With PET-OMat-S (machine-learned potential), we obtain for cubic Ir4ZrSc (space group F-43m, #216) (remark: without LO-TO splitting) a highest optical phonon frequency at Γ of 249 cm^-1.
With DFT (PBE), we obtain for NiAs-type MoN (space group P6_3/mmc, #194) a formation enthalpy of -0.39 eV atom⁻¹. Experimentally, MoN (phase not stated) has a formation enthalpy of -70 kJ/mol.
With DFT (PBEsol), we obtain for tetragonal Al2InYN4 (space group P4/mmm, #123) a crystallographic density D_x of 5.741 g cm⁻³, an average nearest-neighbor distance of 2.170 Å, a lattice constant a of 3.208 Å, a lattice constant c of 8.819 Å and a mean distance between the yttrium site and the 6 closest atoms of 2.267 Å.
With DFT (PBE), we obtain for marshite (CuI) a lattice constant a of 6.080 Å, a crystallographic density D_x of 5.630 g cm⁻³, an average nearest-neighbor distance of 2.633 Å, a smallest first-neighbour distance of iodine of 2.633 Å and a distance from iodine to the furthest atom in its first coordination sphere of 2.633 Å. Experiment gives CuI (F-43m) a = 6.09 Å (300 K) and a density of 5.63 g/cm³ (marshite).
With PBE+D3(BJ), we obtain for 2H-WSe2 (ε_biax = +1.5% in the (0001) plane) a calculated min. direct gap of 1.381 eV. In the lab, WSe2 (P63/mmc) shows a smallest direct gap of 1.69 eV (as the energy of the A exciton, extrapolated to 0 K, by reflectance contrast spectroscopy, on a flake 20 nm thick).
With GFN1-xTB (tight binding), we obtain for rutile TiO2 (space group P42/mnm) (-3% biaxial strain in the (001) plane) an electron effective mass m* of 1.03 m₀. As measured, unstrained TiO2 (anatase, I41/amd) has an electron mass of 1 m_e (single crystal).
With r2SCAN meta-GGA, we obtain for NiBi2VO6 (space group R3) a net magnetic moment μ of 0.30 μB/atom.
Calculations on 3C-SiC (space group F-43m) with vdW-DF-C09 yield a calculated min. direct gap of 4.489 eV. Experimentally, it has a smallest direct gap of 6.0 eV (3C, 298 K).
Calculations on monoclinic ordered Ta0.5Nb0.5N (space group C2/m, #12) (ε_biax = +1.5% in the (001) plane) with DFT (PBEsol) yield a lattice constant a of 12.37 Å, a unit-cell parameter b of 2.994 Å, a lattice constant c of 5.088 Å, a crystallographic density D_x of 11.78 g cm⁻³, an average nearest-neighbor distance of 2.184 Å and a smallest first-neighbour distance of nitrogen of 2.166 Å.
With PET-OMat-S (machine-learned potential), we obtain for tetragonal LiCs2SbBr6 (space group P4/mmm, #123) a mean atomic volume of 37.5 Å³/atom.
With DFT (PBE), we obtain for InGaNAs (space group Pmm2) a lowest zone-centre optic mode frequency (negative when imaginary) of 78.76 cm^-1.
With rev-vdW-DF2, we obtain for h-BN (space group P63/mmc) (-1% biaxial strain in the (0001) plane) a mean atomic volume of 8.8 Å³/atom. In the lab, unstrained BN (P63/mmc) shows a volume of 9.04 Å³/atom (diffraction).
Calculations on monoclinic ordered Mg0.5Zn0.5Se (space group Cm, #8) with DFT (PBEsol) yield a smallest first-neighbour distance of magnesium of 2.535 Å and a distance from magnesium to the furthest atom in its first coordination sphere of 2.584 Å.
With HSE03, we obtain for ScBiO3 (space group R3c) a calculated band gap of 4.04 eV.
Calculations on tetragonal TaTi4C5 (space group I4/mmm, #139) (fixed Zr4TaC5 cell) with DFT-LDA yield an average DOS within approximately ±0.2 eV of the Fermi level of 0.253 states/eV per atom.
Calculations on rhombohedral FeScLa2O6 (space group R-3, #148) with r2SCAN meta-GGA yield a net magnetic moment μ of 0.10 μB/atom.
Calculations on orthorhombic CrScH2 (space group Pmmm, #47) (uniaxial strain ε = +1% along [001]) with MACE-MPA-0 (machine-learned potential) yield a lowest zone-centre optic mode frequency (negative when imaginary) of 141.2 cm^-1.
With PET-OMat-S (machine-learned potential), we obtain for a two-dimensional structure of GaCuSSe a lowest zone-centre optic mode frequency (negative when imaginary) of -41.96 cm^-1.
With PET-OMat-S (machine-learned potential), we obtain for ErYInCd (space group F-43m) a formation enthalpy of -0.43 eV atom⁻¹.
Calculations on trigonal Ga3PAs2 (space group P3m1, #156) (under 6 GPa) with GFN1-xTB (tight binding) yield a mean atomic volume of 21.6 Å³/atom.
Calculations on antifluorite K2Te with DFT (PBE) yield an electron effective mass m* of 0.30 m₀.
With PBE+D3(BJ), we obtain for monoclinic MoSnS4 (space group Cm, #8) (-4.5% biaxial strain parallel to (100), zero out-of-plane strain) an average nearest-neighbor distance of 2.421 Å, a smallest first-neighbour distance of sulfur of 2.376 Å and a distance from sulfur to the furthest atom in its first coordination sphere of 2.572 Å.
Calculations on monoclinic SnZrMg4O8 (space group P2/m, #10) (ε_biax = +1.5% in the (001) plane) with rev-vdW-DF2 yield an electron effective mass m* of 0.40 m₀.
With DFT (PBE), we obtain for monoclinic HgCdMg3SSe4 (space group Pm, #6) an electron effective mass m* of 0.11 m₀.
With DFT-LDA, we obtain for hexagonal HfN (space group P6_3/mmc, #194) (remark: doubtful: it includes the strain energy of another functional's geometry) a formation enthalpy of -2.03 eV atom⁻¹. Experimentally, HfN (B1, Fm-3m) has a formation enthalpy of -88.2 kcal/mol (298 K).
With DFT (PBE), we obtain for monoclinic Al2CuAg (space group P2/m, #10) (ε_biax = +2.4% in the (001) plane) (remark: without LO-TO splitting) a highest optical phonon frequency at Γ of 335 cm^-1.
Calculations on tetragonal Ni2CoGe6 (space group I4/mmm, #139) with DFT (PBEsol) yield a mean atomic volume of 15.5 Å³/atom.
Calculations on cubic Zr5SiN8 (space group F-43m, #216) with SCAN yield a directionally averaged hole effective mass (harmonic mean) of 0.741 m₀.
Calculations on orthorhombic Sn6Ni3Co3Mg (space group Cmm2, #35) (ε_biax = -1.6% in the (001) plane) with DFT (PBEsol) yield a lattice constant a of 5.212 Å, a unit-cell parameter b of 9.013 Å, a lattice constant c of 8.524 Å, a crystallographic density D_x of 9.036 g cm⁻³, an average nearest-neighbor distance of 2.627 Å and a smallest first-neighbour distance of nickel of 2.589 Å.
Calculations on monoclinic RuCoSc2O6 (space group C2/m, #12) with DFT (PBE) yield a net magnetic moment μ of 0.30 μB/atom.
With LAK, we obtain for trigonal ordered Ga0.5Al0.5As (space group P3m1, #156) (ε_biax = +2.4% in the (0001) plane) an electron effective mass m* of 0.13 m₀.
With DFT (PBE), we obtain for monoclinic In3BAs4 (space group Pm, #6) a crystallographic density D_x of 5.414 g cm⁻³, an average nearest-neighbor distance of 2.390 Å, a lattice constant a of 6.800 Å, a unit-cell parameter b of 4.090 Å, a lattice constant c of 7.224 Å and a conventional unit cell angle β of 90.08 °.